First-principles data

[PET-OMat-S+D3(BJ) (machine-learned potential)] Mo4SSe7 [P3m1], +0.5% biaxial strain in the (0001) plane: energy relative to the unstrained structure = 0.683 meV per atom, average in-plane stress (tensile positive) = 1.090 GPa
[HSE06@PBE] cubic HfO2 [Fm-3m]: theoretical bandgap = 5.69 eV; vs experiment: HfO2 (amorphous): band gap = 5.7 eV (electron energy loss spectroscopy)
[PBEsol] monoclinic ZrO2 [P21/c], -3% biaxial strain in the (001) plane: effective mass of electrons = 1.93 mₑ
[HSE06] hexagonal ordered Si0.5Ge0.5 [P-6m2], [11-20] axis strained by +2%, remaining dimensions unchanged (remark: doubtful: the step to a band edge, which was taken from another method's bands, may not hold here): theoretical direct band gap = 0.877 eV
[PBEsol] monoclinic MgHg5S3Se3 [Pm]: volume per atom = 26.7 Å3/atom
[SCAN] orthorhombic ordered Hf0.75Ti0.25O2 [Amm2] (remark: doubtful): effective mass of electrons = 2.63 mₑ
[PBE+U] tetragonal ordered EuCu2Ge0.5Si1.5 [P4mm]: volume per atom = 17.5 Å3/atom
[PBE+D2] rhombohedral YSc2InN4 [R3m] (remark: doubtful: it includes the strain energy of another functional's geometry): formation energy = -1.38 eV per atom
[PBEsol] fcc rhodium: elastic modulus C44 = 213.6 GPa, Poisson's ratio (Voigt–Reuss–Hill average) = 0.253, speed of sound (longitudinal, polycrystalline) = 6.490 km s⁻¹, speed of sound (shear waves, polycrystal) = 3.733 km s⁻¹, θD from elastic constants = 517.9 K; vs experiment: C44 = 184.1 GPa (single crystal, 300 K), Poisson's ratio = 0.26 (polycrystal, 295 K), longitudinal speed of sound = 6.194 km/s (298 K), transverse speed of sound = 3470 m/s, Debye temperature = 478 K (calorimetric, low-temperature limit)
[PBE] GeC7 [P-43m], -0.5% biaxial strain in the (001) plane: volume per atom = 7.2 Å3/atom
[HSE06@PBE] GeSb2Se2Te2, atomically thin sheet (remark: doubtful): VBM depth below vacuum = 4.89 eV
[PBEsol] cubic LaAlO3 [Pm-3m], -2% uniaxial strain along [001]: density ρ = 6.705 g/cm^3, avg. NN distance rNN = 2.025 angstrom, shortest La–neighbor distance in the first coordination shell = 2.645 angstrom, longest La–X distance (X = first-shell neighbor) = 2.678 angstrom, average Poisson strain = 0.551 %; vs experiment: unstrained LaAlO3 (pseudocubic perovskite, R-3c): density = 6.51 g/cm³ (single crystal, 298 K)
[PBEsol] Al2GaBAs4 [P-42m]: theoretical direct band gap = 0.941 eV
[MACE-MPA-0 (machine-learned potential)] orthorhombic TaW2N3 [Amm2]: bulk modulus B0 = 464 GPa
[PBEsol] rhombohedral ordered ScGa0.5Al0.5O3 [R3]: effective mass of electrons = 2.22 mₑ
[PBE+U] filled skutterudite GdFe4Sb12: highest spin moment of any atom = 6.970 μ_B